At the r2SCAN meta-GGA level, Zn3BeTe4 [#215] shows a formation energy of -0.53 eV/atom.

At the phonons alone in r²SCAN, at 300 K level, Zr2RuSi2 [#12] shows a mean free path of electrons at 300 K in r2SCAN, with any correction for spin-orbit coupling of 4.9 nm and a phonon-limited resistivity at 300 K in r2SCAN, with any correction for spin-orbit coupling of 58.30 μΩ cm.

At the r²SCAN+U+rVV10 level, Ge2MoO6 [#15] (remark: the magnetic order is undecided) shows a largest atomic moment of 1.07 μB, a magnetisation of 0.20 T and a lead of parallel spins over the best other order of 0.0 meV per magnetic atom.

At the r2SCAN meta-GGA level, ordered Hf0.2Zr0.8N [#87] shows a theoretical band gap of 0.00 eV.

According to r²SCAN+rVV10, Zn2Sn2Sb3As [C2] has a density of 5.70 g/cm³, an energy above competing phases of 11 meV/atom and a cohesive energy of 2.83 eV/atom.

According to r2SCAN meta-GGA, half-Heusler TiNiSn (110) (spin polarisation off) has a surface energy of 2.03 J/m2.

At the r2SCAN meta-GGA level, Sc5Ag3 [#123] shows a theoretical band gap of 0.00 eV.

At the r2SCAN meta-GGA level, D019 Ti3In [#194] shows a volume of 18.0 Å³/atom.

According to r2SCAN meta-GGA, Nd3In4Ge [#140] has a volume of 26.8 Å³/atom.

According to r²SCANh, aeschynite-type CaTa2O6 has a net magnetic moment of 0.00 μB/atom.

At the HSE06 hybrid DFT level, CaZn2(PO4)2 [#2] shows a theoretical band gap of 5.83 eV.

According to r2SCAN meta-GGA, Sm3Mg2In [#164] has a shear modulus of 24 GPa and a Young's modulus of 61 GPa.

According to r²SCAN+rVV10, GaSiTe3 [#162] has a density of 5.47 g/cm³, an energy above competing phases of 51 meV/atom and a cohesive energy of 3.26 eV/atom.

According to r²SCAN+U, BiNi2InO6 [#146] has a formation energy of -1.35 eV/atom.

According to r2SCAN meta-GGA, Ca4RhAu [C2/c] has a volume of 28.3 Å³/atom.

At the r²SCANh level, Cu3ZnV4O14 [P1] shows a theoretical least direct gap of 2.88 eV, a density of 3.91 g/cm³ and an energy above competing phases of 2 meV/atom.

According to r2SCAN meta-GGA, HfZrO (102) [#14] has a surface energy of 1.99 J/m2.

According to r2SCAN meta-GGA, NdRh2Pd4InB [#99] has a volume of 15.7 Å³/atom.

When PdSbTe (P213) is measured, the volume is 23.27 Å³/atom (diffraction). According to r²SCAN+rVV10, PdSbTe [#198] has a volume of 23.7 Å³/atom.

At the r2SCAN meta-GGA level, the (001) surface of Na2Cu2HfS4 [C2/m] shows a surface energy of 0.35 J/m2.

According to r²SCAN+rVV10, K2AgRhI6 [#164] has a net magnetic moment of 0.00 μB/atom.

At the HSEsol level, CuCd2GaTe4 [#82] shows a theoretical least direct gap of 1.29 eV, a theoretical band gap with spin-orbit coupling of 1.03 eV, a density of 5.99 g/cm³ and an energy above competing phases of 11 meV/atom.

At the r²SCAN+rVV10 level, the (121) surface of Sc3AuO [Imma] shows a surface energy of 1.81 J/m2.

According to r2SCAN meta-GGA, Al11S16 [#115] has a contrast of the reflectance between polarisations at 633 nm of 0 points, a mean ε2 of the transitions between bands from 800 to 2500 nm of 1.5, a mean absorption of a small sphere in water from 700 to 1350 nm of 4.4 μm² per μm³ and a mean absorption of a small sphere in water from 400 to 700 nm of 0.8 μm² per μm³.

According to r²SCAN, intrinsic part, bands filled at 300 K, Hf2AlGe3 [#38] has a spin Hall conductivity in r2SCAN with the spin along its own flow of 132 ħ/e S/cm and a spin Hall conductivity in r2SCAN of -532 ħ/e S/cm.

At the HSE06 hybrid DFT level, Ag2BeSnSe4 [I-42m] shows a theoretical least direct gap of 0.77 eV, a density of 5.58 g/cm³ and an energy above competing phases of 39 meV/atom.

According to r2SCAN meta-GGA, Lu2BeO4 [#62] has a volume of 12.3 Å³/atom.

According to r2SCAN meta-GGA, Tl5Sb10As3S22 [#1] has an electronic permittivity by r2SCAN of 8.86.

According to r2SCAN meta-GGA, Fe6Ga2B [#123] has a net magnetic moment of 1.58 μB/atom.

According to the bands' velocities (r²SCAN, with PBEsol's spin-orbit correction), Ir5Pt [#123] has a plasma energy in r2SCAN of 7.58 eV.

At the HSEsol level, ordered Ga0.2Al0.8Sb [#44] shows a net magnetic moment of 0.00 μB/atom.

At the r2SCAN meta-GGA level, Gd6TeO12 [R-3] shows a largest atomic moment of 6.83 μB, a magnetisation of 0.00 T and a lead of parallel spins over the best other order of -5 meV per magnetic atom.